First-principles data

| Formula | Space group | Theory | Result | observed |
|---|---|---|---|---|
| Hg3AsSe4I | P31c | DFT-HSE06 | calculated minimum vertical gap between the valence and conduction bands 2.37 eV | - |
| GaSe | P-6m2 | DFT-HSE06 | calculated minimum vertical gap between the valence and conduction bands 1.85 eV | smallest direct gap 2.02 eV (2H epsilon layered hexagonal, 300 K, optical absorption) |
| NiMnF4 | Cmmm | DFT-HSE06 | calculated minimum vertical gap between the valence and conduction bands 4.50 eV; D_calc 4.29 g/cm^3 | - |
| Rb2PtSbAs | Pnma | DFT-HSE06 | calculated minimum vertical gap between the valence and conduction bands 1.91 eV | - |
| Li2Cr3VO8 | P4_332 | r2SCAN+U | calculated minimum vertical gap between the valence and conduction bands 1.16 eV | - |
| Pb7Th3Si6O25 | P3 | DFT-HSE06 | calculated minimum vertical gap between the valence and conduction bands 4.05 eV | - |
| CsLiTe | Cmce | DFT-HSE06 | calculated minimum vertical gap between the valence and conduction bands 3.04 eV | - |
| Hg4CdO5 | Imm2 | HSE06+D3 | calculated minimum vertical gap between the valence and conduction bands 1.99 eV; D_calc 10.80 g/cm^3; formation energy with respect to competing phases 43 meV atom⁻¹ | - |
| NaAgCl2 | R-3m | DFT-HSE06 | calculated minimum vertical gap between the valence and conduction bands 4.22 eV | - |
| Ag3Cr2F12 | C2/m | r2SCAN+U | calculated minimum vertical gap between the valence and conduction bands 0.66 eV | - |
| LuAgTe2 | P-421m | r2SCAN+rVV10 | calculated minimum vertical gap between the valence and conduction bands 1.08 eV | - |
| Cs4PtAu2 | I-42d | DFT-HSE06 | calculated minimum vertical gap between the valence and conduction bands 2.10 eV | - |